Simulation summary

face-centered cubic metallic rhodium / DFT-PBE / electronic density of states near the Fermi level (within about 0.4 eV) 1.448 states/eV per atom
Ba$_{2}$CoAgAs$_{2}$ in Pmm2 / DFT-PBEsol / electronic density of states near the Fermi level (within about 0.4 eV) 0.685 states/eV per atom / spin polarization near E$_{F}$ -51.80 % / largest local spin magnetic moment μ$_{spin}$ 1.069 Bohr magnetons
Ti$_{2}$Zr$_{2}$SiGe in Amm2, superlattice with 1/1 periodicity / DFT-PBEsol / formation energy per atom -0.71 eV atom⁻¹
In$_{2}$Ga$_{2}$P$_{2}$BiSb in P3m1, superlattice with 2/2 periodicity / DFT-PBEsol / ρ 5.740 g/cm^3 / average nearest-neighbor distance ⟨d$_{NN}$⟩ 2.566 Å / lattice parameter a 4.211 Å / c-axis length 28.70 Å / avg. distance from Sb to its 4 NNs 2.707 Å / avg. distance from Bi to its 4 NNs 2.805 Å
cubic lanthanum titanium trioxide / DFT-PBE / ρ 6.305 g/cm^3 / average nearest-neighbor distance ⟨d$_{NN}$⟩ 2.141 Å / lattice parameter a 3.954 Å / avg. distance from Ti to its 6 NNs 1.977 Å; vs measured: a = 3.92 Å (diffraction)
InScGaAlO$_{6}$ in R3, superlattice with 1/1 periodicity / DFT (LDA) / elastic Debye temperature θ$_{D}$ 614.4 K
aluminium antimonide in F$\bar{4}$3m / DFT-PBEsol / formation energy per atom -0.12 eV atom⁻¹; vs measured: formation enthalpy -50.2 kJ/mol (cubic, 298 K)
Sc$_{2}$ZrAs$_{2}$Se$_{2}$ in Pmmm / MACE-MPA-0 (machine-learned potential) / elastic Debye temperature θ$_{D}$ 350.6 K